{"compound": "La2Rh4NiPdB2", "space_group": "I4/mmm", "system": "+3% uniaxial deformation along [001]", "method": "r2SCAN+rVV10+SOC", "volume [Å³ per atom]": 15.4}
{"compound": "ordered LiBa0.5Sr0.5Sb", "space_group": "P-4m2", "method": "SCAN+rVV10", "me* [m_e]": 0.94}
{"compound": "CClN", "space_group": "Pmmn", "system": "at 6 gigapascals", "measured": "CClN (Pmmn) at ambient pressure: highest zone-centre phonon = 2210 cm⁻¹ (polycrystal, 78 K, Raman)", "method": "rVV10", "remark": "without LO-TO splitting", "highest-frequency Γ mode without LO–TO splitting [1/cm]": 2238}
{"compound": "MgHg3ZnTe5", "space_group": "R3m", "system": "+2.4% uniaxial strain along [11-20], other dimensions held", "method": "r2SCAN", "remark": "doubtful: differences from other cells or methods may come from unequal k-meshes, smearings or other settings; without LO-TO splitting", "highest-frequency Γ mode without LO–TO splitting [1/cm]": 253}
{"compound": "Sr3Ag2Sn2P4", "space_group": "P-3m1", "method": "rMS-RPBEl", "electronic density of states near the Fermi level (within about 0.4 eV) [states/eV per atom]": 0.262}
{"compound": "MnAu2Ga", "space_group": "Fm-3m", "method": "HISS", "bulk elastic modulus [GPa]": 110}
{"compound": "BaCaZnS3", "space_group": "Cmcm", "method": "PET-OMat-S (machine-learned potential)", "formation energy from the elements [eV atom⁻¹]": -1.67}
{"compound": "SrRuP", "space_group": "P4/nmm", "method": "optB88-vdW", "electronic density of states near the Fermi level (within about 0.4 eV) [states/eV per atom]": 0.567}
{"compound": "CaZrIr2", "space_group": "P4/mmm", "method": "HSE06", "bulk elastic modulus [GPa]": 130}
{"compound": "orthorhombic beryllium silicon nitride", "system": "(001) in-plane biaxial strain of -1.6%", "method": "evGW0@r2SCAN", "remark": "doubtful: the result may have an error that comes from the set-up or the analysis", "calculated Eg [eV]": 6.72}
{"compound": "SrAl2", "space_group": "P4/nmm", "method": "HSE06", "calculated Eg [eV]": 0.00}
{"compound": "ordered Al0.375In0.625", "space_group": "Amm2", "method": "r2SCAN", "formation energy from the elements [eV atom⁻¹]": 0.20}
{"compound": "KTaF6", "space_group": "R-3m", "method": "CAM-B3LYP+SOC", "calculated minimum vertical band gap [eV]": 11.76}
{"compound": "WCo2Al3", "space_group": "P4/mmm", "method": "PET-OMAD-S (machine-learned potential)", "lowest zone-centre optic mode frequency (negative when imaginary) [1/cm]": 115.2}
{"compound": "2H-molybdenum ditelluride", "system": "-0.5% uniaxial deformation along [0001]", "method": "PBEsol on HSE06 bands with spin–orbit coupling", "electron mobility μe at 300 K averaged over directions normal to the stress axis [cm² V⁻¹ s⁻¹]": 147.7, "isotropically averaged hole mobility (T = 300 K) [cm² V⁻¹ s⁻¹]": 84.34, "hole mobility parallel to the applied stress at 300 K [cm² V⁻¹ s⁻¹]": 51.18, "300 K mobility of holes averaged over directions perpendicular to the stress [cm² V⁻¹ s⁻¹]": 100.9}
{"compound": "Sc2CuAgSe4", "space_group": "Cm", "method": "vdW-DF", "enthalpy of mixing ΔH_mix from the C2/m end members ScCuSe2 and ScAgSe2 [meV/atom]": 14.06}